First-principles data

PET-OMat-S (machine-learned potential) run on cubic NbW (Fd-3m, No. 227), -2% uniaxial strain along [001] finished: mean atomic volume = 17.0 Å³/atom
HSE run on zinc blende MgTe, +2.4% biaxial strain in the (001) plane finished: calculated lowest direct bandgap = 3.079 eV; vs experiment: unstrained MgTe (F-43m): band gap 3.6 eV
WC run on Cs2La2SSe3 (P3m1), +0.75% biaxial strain in the (0001) plane finished: mean atomic volume = 34.4 Å³/atom
HISS run on Sn2CdO2Cl2 (C2/m), on the lattice of Sn2ZnO2Cl2 finished: calculated lowest direct bandgap = 3.423 eV
GGA-PBEsol run on PdAg2Ga (Fmmm) finished: polycrystalline shear wave velocity = 1.677 km/s, Debye temperature from elastic constants = 225.5 K
LDA (VWN) run on TiTa2Nb3 (P4/mmm), on the lattice of TiTa2Mo3 finished: average DOS within approximately ±0.2 eV of the Fermi level = 1.524 states/eV per atom
MACE-MPA-0+D3(BJ) (machine-learned potential) run on rhombohedral Sb4Se3 (R-3m, No. 166), +1% uniaxial strain along [1-100] finished: E(ε) − E(0) = 0.316 meV per atom, uniaxial stress (+ tensile, − compressive) = 0.379 GPa
HSE run on tetragonal TiWCu (P4/nmm, No. 129), +1.2% biaxial strain in the (110) plane finished: calculated bandgap energy = 0.00 eV
DSH run on tetragonal CsZnTlCl4 (I4mm, No. 107) finished: calculated lowest direct bandgap = 6.637 eV
GGA-PBEsol run on TaNb2Au6Ga3 (Cmmm) finished: average DOS within approximately ±0.4 eV of the Fermi level = 0.507 states/eV per atom
r2SCAN+rVV10 run on WNi2Pd2 (Cm) finished: mean atomic volume = 13.0 Å³/atom
HSE12+SOC run on hexagonal Ti2NbMoN4 (P-6m2, No. 187) finished: calculated bandgap energy = 0.00 eV